Computed values

Q: What does PET-OMat-S (machine-learned potential) give for AgAlTe4Zn2 (I-42m)?
A: The volume per atom is 30.5 Å³/atom.

Q: What does r²SCAN give for BaN4SrTi2 (I-4)?
A: The volume per atom is 16.3 Å³/atom.

Task: estimate the SevenNet-l3i5 (machine-learned potential) result for Na4BeAs2 (R-3m).
Answer: volume per atom 25.9 Å³/atom

Q: What does LAK give for Hf3MgN4 (Pm-3m)?
A: The volume per atom is 11.4 Å³/atom.

Task: estimate the MACE-MPA-0 (machine-learned potential) result for Ba4CaSe5 (R-3m).
Answer: volume per atom 35.0 Å³/atom

Task: estimate the GGA-PBEsol result for LiZn2ScSe4 (I-42m) (at 0.5 GPa).
Answer: volume per atom 23.6 Å³/atom

Task: estimate the TM result for CaSn2Te3 (P-3m1).
Answer: volume per atom 31.7 Å³/atom

Q: What does WC give for CdHg3Te4 (P-4m2)?
A: The volume per atom is 34.6 Å³/atom.

Task: estimate the HSE result for In8NiPd3 (Pm-3m).
Answer: volume per atom 21.3 Å³/atom

Task: estimate the MS-PBEl result for Ag2CsKTe2 (P-3m1).
Answer: volume per atom 36.1 Å³/atom

Q: What does HSE give for CoNiSiZn (F-43m) (remark: doubtful)?
A: The volume per atom is 11.4 Å³/atom.

Task: estimate the r2SCAN+D4 result for Ag6AsPS8 (Pm).
Answer: volume per atom 21.4 Å³/atom

Q: What does HSE give for Ge5SiSn2 (Cm) (+2% (001) biaxial strain)?
A: The volume per atom is 25.9 Å³/atom.

Q: What does DFT-LDA give for Br2Cl4InLiNa2 (P1) (-1.6% [100] uniaxial strain)?
A: The volume per atom is 24.3 Å³/atom.

Q: What does EAM (force field) give for Al2MoNi3 (P4/mmm)?
A: The volume per atom is 13.8 Å³/atom.

Task: estimate the HSE06+D3(BJ) result for Br6CdTh (C2/m).
Answer: volume per atom 32.4 Å³/atom

Task: estimate the PET-OMat-S (machine-learned potential) result for CdCu2S4Ti (I-42m) (-0.5% [100] uniaxial strain).
Answer: volume per atom 20.5 Å³/atom

Task: estimate the GGA-PBEsol result for wolframite-type ScNbO4 (P2/c) (-2% uniaxial strain along [001]).
Answer: volume per atom 11.4 Å³/atom

Task: estimate the r²SCAN result for SeZr2 (P63/mmc).
Answer: volume per atom 21.9 Å³/atom
When SeZr2 (Pnnm) is measured, the volume is 19.91 Å³/atom (diffraction).

Task: estimate the r²SCAN result for CHf3N3Ti (Amm2).
Answer: volume per atom 11.4 Å³/atom

Task: estimate the r²SCAN result for BaO4Sn3 (P-62c).
Answer: volume per atom 19.5 Å³/atom

Task: estimate the PET-OMAD-S (machine-learned potential) result for CuPZn (P-62m).
Answer: volume per atom 13.6 Å³/atom

Task: estimate the GGA-PBEsol result for half-Heusler LuPdBi (F-43m).
Answer: volume per atom 23.5 Å³/atom

Task: estimate the optB88-vdW result for Ag2Pd3Zn (P4/mmm).
Answer: volume per atom 15.7 Å³/atom